Simulation summary

Task: estimate the SCAN result for Ni1 Ti1 Zr1 (P4/nmm).
Answer: density of states within about 0.2 eV of the Fermi level 1.040 states/eV per atom

Q: What does PET-OMat-S (machine-learned potential) give for N1 S1 Y2 (P6_3/mmc)?
A: The shear modulus (Hill average) is 74.36 GPa, the Young's modulus (Hill average) is 183.2 GPa, the elastic constant C11 is 202.1 GPa, the elastic constant C12 is 63.52 GPa, the elastic constant C13 is 69.78 GPa and the elastic constant C33 is 216.2 GPa.

Task: estimate the HSE06 result for Ga3AlP2N2 (Pmm2).
Answer: calculated band gap 0.4 eV

Q: What does PBEsol+U give for delafossite LaCuO2 (R-3m) ((0001) in-plane biaxial strain of +2.4%)?
A: The lowest optical phonon at the zone centre (negative if imaginary) is 112.5 cm⁻¹.

In experiments on Mg0.5Zn0.5O (alloy, P63mc), the band gap is 4.5 eV (film).
Task: estimate the r2SCAN-L result for ordered Mg0.5Zn0.5O (R3m) (under 4 GPa pressure).
Answer: calculated band gap 2.0 eV

Task: estimate the HSE06 result for B8 In1 Ta3 (P6/mmm).
Answer: calculated band gap 0.0 eV

In experiments on Cd0.2Zn0.8Se (alloy, zincblende, F-43m), the band gap is 2.37 eV (film, 300 K, spectroscopic ellipsometry).
Task: estimate the HSE06 result for ordered Cd0.2Zn0.8Se (I-4m2).
Answer: calculated band gap 2.1 eV

Task: estimate the r2SCAN result for Cu1 Sc4 Zr1 (P4/mmm).
Answer: resistivity times mean free path, ρλ (along c) 22.60 10⁻¹⁶ Ω m²

Q: What does r2SCAN give for Cu1 Mo7 (P4/mmm)?
A: The formation energy is 0.2 eV per atom.

Task: estimate the PBEsol result for Ta3VW2C3 (P3m1).
Answer: bulk modulus 281 GPa

Q: What does r2SCAN give for Ga1 Ti1 V6 (Amm2) (remark: doubtful)?
A: The resistivity at 300 K is 71 μΩ cm.

Task: estimate the HSE06+D3(BJ) result for Br4 O4 Sc3 V1 (Fmm2) (under 6 GPa pressure) (remark: without LO-TO splitting).
Answer: highest zone-center phonon frequency 721 cm⁻¹

When MgO (Fm-3m) is measured, the volume is 9.33 Å³/atom (298 K, diffraction).
Task: estimate the vdW-DF2 result for MgO (magnesia) (Fm-3m).
Answer: volume 10 Å³ per atom

Q: What does r2SCAN give for InGa4PAs4 (Cm)?
A: The calculated band gap is 0.9 eV.

When HfSiO4 (I41/amd) is measured, the formation enthalpy is -2050 kJ/mol (powder, 298 K, drop solution calorimetry).
Q: What does LDA give for HfSiO4 (hafnium orthosilicate) (I-4m2) (remark: doubtful: it includes the strain energy of another functional's geometry)?
A: The formation energy is -3.3 eV per atom.

Q: What does SCAN+rVV10 give for F6 Ga1 Ni1 (R-3) (remark: doubtful: a missing or small moment may come from starting with too little spin, or none)?
A: The net magnetic moment is 0.1 μB per atom.

Task: estimate the r2SCAN+D3(BJ) result for I1 S1 Sc1 (R-3m) (at the lattice parameters of YSI).
Answer: mean distance to the nearest neighbour 2.771 Å and mean distance from the Sc site to its 4 nearest neighbours 2.618 Å

Task: estimate the PET-OMat-S (machine-learned potential) result for C1 N3 Ti2 V2 (Cmmm).
Answer: bulk modulus 270 GPa

Q: What does SevenNet-0 (machine-learned potential) give for Co3 Fe2 Pd1 (P4mm) (remark: doubtful: it relaxed to a cell whose proportions differ from the given one's by over 8%)?
A: The formation energy is 0.1 eV per atom.

Q: What does optB88-vdW give for Mg2 S1 Se1 Te1 Zn1 (C2)?
A: The mean electron effective mass is 0.18 electron masses.

Q: What does SCAN give for Mg3ZnSTe3 (Pmm2)?
A: The hole mass (harmonic mean over directions) is 0.496 m_e.

Task: estimate the r2SCAN result for Al3 As1 P1 Sb1 (Cm).
Answer: formation energy -0.5 eV per atom

Task: estimate the r2SCAN result for C2 Pb1 Si5 (Amm2).
Answer: formation energy 0.5 eV per atom

Q: What does r2SCAN give for Sr2CuO3 (distrontium cuprate) (Immm) (+2% uniaxial strain parallel to [001])?
A: The longest distance from Cu to its first shell of neighbours is 1.968 Å and the mean transverse strain is -0.550 %.

Task: estimate the r2SCAN result for Ag2 Cd1 Se4 Si1 (I-42m) (-1% uniaxial strain parallel to [001]).
Answer: calculated band gap 0.8 eV

Task: estimate the MS-PBEl result for Ag5Cu (P4/mmm).
Answer: formation energy 0.0 eV per atom

Q: What does SevenNet-0 (machine-learned potential) give for Ba1 O3 Pd1 (P6_322)?
A: The formation energy is -1.4 eV per atom.

Q: What does r2SCAN+D3(BJ)-ATM give for stannite-type Zn2CuInS4?
A: The calculated band gap is 1.2 eV.

Task: estimate the SCAN result for Na2 Rh1 (Fm-3m) (under 2 GPa pressure).
Answer: net magnetic moment 0.3 μB per atom

Task: estimate the vdW-DF-C09 result for Ca1 Ir2 Si2 Sr1 (P4mm).
Answer: formation energy -0.8 eV per atom

Experimentally, Pd (Fm-3m) has a volume of 14.71 Å³/atom (diffraction).
Q: What does MACE-MPA-0 (machine-learned potential) give for fcc palladium?
A: The volume is 16 Å³ per atom.

Task: estimate the r2SCAN result for PdSbAs (Pmn21) (remark: without LO-TO splitting).
Answer: highest zone-center phonon frequency 223 cm⁻¹